How well do first-principles methods describe KCuZrS3 (Cmcm)?

### Band gap
| source | value | notes |
|---|---|---|
| B3LYP | 1.93 eV | calculated |
| r2SCAN+rVV10 | 0.83 eV | calculated |
| DFT-LDA | 0.50 eV | calculated |
| RPBE | 0.67 eV | calculated |
| HSE06 hybrid DFT | 1.49 eV | calculated |
| LAK | 0.93 eV | calculated |
| HSEsol | 1.45 eV | calculated |
| r2SCAN meta-GGA | 0.85 eV | calculated |
| TPSS | 0.71 eV | calculated |
| DD-RSH-CAM with spin-orbit coupling | 1.90 eV | calculated |
| DFT (PBEsol) | 0.58 eV | calculated |
| WC | 0.59 eV | calculated |
| DFT (PBE) | 0.63 eV | calculated |
| DD-r2SCANH with spin-orbit coupling | 1.65 eV | calculated |
| lab | 1.4 eV | optical gap, at an unstated temperature, by diffuse reflectance, on a powder |